Calculated properties

vdW-DF3-opt2 gives Sc2PCl2 [R-3m] a formation energy of -2.03 eV/atom.

r²SCAN gives olivine-type LiScSiO₄ a density of 3.20 g/cm³, an energy above competing phases of -14 meV/atom and a cohesive energy of 6.32 eV/atom.

r²SCAN predicts that NbSBr [I4̄m2, tetragonal] has a volume of 23.0 Å³/atom.

PBEsol gives GaN: the GaN(10−10) surface with 1 B and 2 O added, and 1 N removed, structure 28b836 an energy from the start of -5.64 eV.

GGA-PBE gives SrAu₂Si₂ [I4/mmm, tetragonal] a volume of 20.2 Å³/atom. Experimentally, it has a volume of 19.36 Å³/atom (diffraction).

r²SCAN gives Ti₃Ru₄PtGe₂ [R3̄m, rhombohedral] (remark: the magnetic order is undecided) a largest atomic moment of 0.37 μB, a magnetisation of 0.14 T, a size of the spin polarisation at Fermi level of 32 % and a lead of parallel spins over the best other order of 0.0 meV per magnetic atom.

r²SCAN predicts that Pb2(SO3)(SO4) [Pm] has a volume of 14.7 Å³/atom.

rev-vdW-DF2 predicts that MgSeO₃ [R3̄, rhombohedral] has a density of 3.80 g/cm³ and an energy above competing phases of 31 meV/atom.